Simulation summary

With vdW-DF-cx, we obtain for A15 Mo3Si a polycrystalline shear modulus G of 137 GPa, a polycrystalline elastic modulus E of 350 GPa, an isotropic Poisson ratio ν of 0.280, a C11 of 499 GPa, a C12 of 149 GPa and a C13 of 149 GPa. In the lab, it shows a Young's modulus of 295 GPa (A15) and a C11 of 505 GPa (single crystal, nanoindentation).
Calculations on Hf2Au (No. 139) with BEEF-vdW yield a volume of 20.8 Å³/atom. In the lab, it shows a volume of 20.19 Å³/atom (diffraction).
Calculations on vysotskite (PdS) with r²SCAN0 yield a volume of 17.1 Å³/atom. Measurements on it find a volume of 17.07 Å³/atom (diffraction).
With BLYP, we obtain for Sr-åkermanite (Sr2MgSi2O7) a volume of 14.6 Å³/atom. Experiment gives Sr2MgSi2O7 (P-421m) a volume of 13.81 Å³/atom (293 K, diffraction).
With HISS, we obtain for α-MnS (Fm-3m) (on the r2SCAN structure) a theoretical bandgap energy of 3.61 eV.
With optB88-vdW, we obtain for LiCaAlF6 (LiCAF) a lattice parameter a of 5.026 Å and a lattice parameter c of 9.635 Å. Experimentally, it has a = 5.008, c = 9.643 Å.
Calculations on CdSc2S4 (Fd-3m) with revPBE+D3 yield a lattice parameter a of 10.649 Å. In experiments on CdSc2S4 (Fd-3m), a = 10.726 Å (experimental value from ICSD).
Calculations on 1T-NiTe2 with rVV10 yield a local spin moment on Ni of 0.00 μB.
With PBE0, we obtain for Cs2SO4 (Pnma) a volume of 20.9 Å³/atom. As measured, it has a volume of 20.00 Å³/atom (diffraction).
Calculations on Cs2ZnGe3Se8 (No. 19) with rev-vdW-DF2 yield an enthalpy of formation of -0.64 eV/atom.
With r²SCAN+D3, we obtain for double perovskite Ba2MgWO6 (Fm-3m) a lattice parameter a of 8.085 Å. Experiment gives Ba2MgWO6 (Fm-3m) a = 8.098 Å.
With CAM-B3LYP, we obtain for PrLuSe3 (No. 63) (geometry from r2SCAN plus rVV10 nonlocal correlation) (remark: 4f levels left out) a theoretical E_g (direct) of 4.23 eV.